First-principles data

## MnFeNi6 (P4/mmm)
r2SCAN, from the Fermi surface results
mean plasma frequency: 5.97 eV

## Ta2O3F3 (I2_13)
r2SCAN, from the Fermi surface results
mean plasma frequency: 2.33 eV

## TiNbC2 (R-3m)
r2SCAN, from the Fermi surface results
mean plasma frequency: 5.88 eV

## PtTe (R-3m)
r2SCAN+D4, from the Fermi surface results
mean plasma frequency: 4.69 eV

## Sc3S4 (R-3m)
r2SCAN, from the Fermi surface results
mean plasma frequency: 2.51 eV

## Ag2Sn (P-3m1)
r2SCAN+rVV10, from the Fermi surface results
mean plasma frequency: 8.00 eV

## Ti4Rh3 (R-3)
r2SCAN, from the Fermi surface results
mean plasma frequency: 2.88 eV

## MgSc3N4 (Pm-3m)
r2SCAN, from the Fermi surface results
mean plasma frequency: 3.19 eV

## Pa3Tc2PdSn3 (P-62m)
r2SCAN, from the Fermi surface results
mean plasma frequency: 1.98 eV

## Sn2MoS2 (Amm2)
r2SCAN, from the Fermi surface results
mean plasma frequency: 6.55 eV

## AlB2 (Cmcm)
r2SCAN, from the Fermi surface results
mean plasma frequency: 6.50 eV

## Pd5Te4 (Pmm2)
r2SCAN, from the Fermi surface results
mean plasma frequency: 3.16 eV

## CsNi2P2 (I4/mmm)
r2SCAN, from the Fermi surface results
mean plasma frequency: 4.69 eV

## Lu2Rh3Al9 (Cmcm)
r2SCAN, from the Fermi surface results
mean plasma frequency: 3.38 eV

## ZnGa5O8 (F-43m)
r2SCAN, from the Fermi surface results
mean plasma frequency: 2.99 eV

## Sb2O3F3 (Amm2)
r2SCAN+rVV10, from the Fermi surface results
mean plasma frequency: 2.91 eV

## AsP (Fm-3m)
r2SCAN, from the Fermi surface results
mean plasma frequency: 9.74 eV

## tetragonal WSi2 (I4/mmm)
r2SCAN, from the Fermi surface results
mean plasma frequency: 2.73 eV
experiment: plasma energy = 1.8 eV (along c, optical)

## Re4Al7Ge (P4mm)
r2SCAN, from the Fermi surface results
mean plasma frequency: 3.06 eV

## WTe2I (Pmmn)
r2SCAN+rVV10, from the Fermi surface results
mean plasma frequency: 3.76 eV

## tantalum disulphide (P6_3/mmc)
r2SCAN, from the Fermi surface results
mean plasma frequency: 2.11 eV
experiment: plasma energy = 2.98 eV (single crystal, in the basal plane, in-plane reflectivity)

## YbPdSn2 (Cmcm)
r2SCAN, from the Fermi surface results
mean plasma frequency: 3.85 eV

## K3BaHf2W2O12 (P-4m2)
r2SCAN+rVV10, from the Fermi surface results
mean plasma frequency: 2.70 eV

## V3C2P (P6_3/mmc)
r2SCAN, from the Fermi surface results
mean plasma frequency: 4.47 eV

## Al4Si (R-3m)
r2SCAN, from the Fermi surface results
mean plasma frequency: 11.09 eV

## Al25Si4 (I-43m)
r2SCAN, from the Fermi surface results
mean plasma frequency: 5.95 eV

## GaGe (P-3m1)
r2SCAN, from the Fermi surface results
mean plasma frequency: 3.22 eV

## PtZn4 (Cm)
r2SCAN, from the Fermi surface results
mean plasma frequency: 4.29 eV

## Lu3Se4 (I4/mmm)
r2SCAN+rVV10, from the Fermi surface results
mean plasma frequency: 3.85 eV

## ScTiTe2 (P-3m1)
r2SCAN, from the Fermi surface results
mean plasma frequency: 1.95 eV

## NaSrCl4 (I4_1/amd)
r2SCAN, from the Fermi surface results
mean plasma frequency: 1.85 eV

## FeIr (Pm-3m)
r2SCAN, from the Fermi surface results
mean plasma frequency: 2.11 eV